Simulation summary

crystal & symmetry & case & experiment & functional & average volume per atom [Å^3/atom] \\
\hline
In₃Ga₅P₂As₆ & R3m & - & - & r²SCANh & 24.0 \\
Zr2Au3Ag & P4mm & - & - & PET-OMat-S (machine-learned potential) & 19.1 \\
BaZnGe & P6₃/mmc & biaxial ε_∥ = +1.6%, (0001) plane & unstrained BaZnGe (P63/mmc): volume = 27.68 Å³/atom (diffraction) & r²SCAN & 28.2 \\
VMnCd & I4mm & - & - & HSE06 & 14.5 \\
Mo2IrRh & P4/mmm & - & - & optB88-vdW & 14.9 \\
platinum monoboride (PtB) & P6₃/mmc & - & volume = 9.91 Å³/atom (diffraction) & PBEsol & 10.8 \\
Ag₂SiSe₃ & Cmc2₁ & - & - & r²SCAN & 24.7 \\
manganese(II) metasilicate (MnSiO₃) & R3̄ & biaxial ε_∥ = -0.8%, (0001) plane & unstrained MnSiO3 (P-1): volume = 11.50 Å³/atom (diffraction) & HSE06 & 9.3 \\